Simulation summary

- cubic PdBi4O6 (#227): DFT (r2SCAN) formation energy from the elements -1.02 eV/atom
- HfAuIn (F-43m), (210) surface: DFT (r2SCAN) work function φ 4.12 eV
- orthorhombic Cu2CaO3 (#59): r2SCAN+U+rVV10 largest atomic magnetic moment 0.60 Bohr magnetons, μ_0M_s 0.00 T, ferromagnetic stabilization energy relative to the lowest competing magnetic order -124.3 meV per magnetic atom [expt.: ordered moment = 0.2 μB (orthorhombic pseudo-ladder, single crystal, for Cu, neutron diffraction)]
- hexagonal actinium(III) iodide (AcI3) (#194), (21-30) facet: the study of adsorption in HSE06+D4 (starting from r2SCAN+rVV10's structures) CO adsorption energy (HSE06+D4) -0.50 eV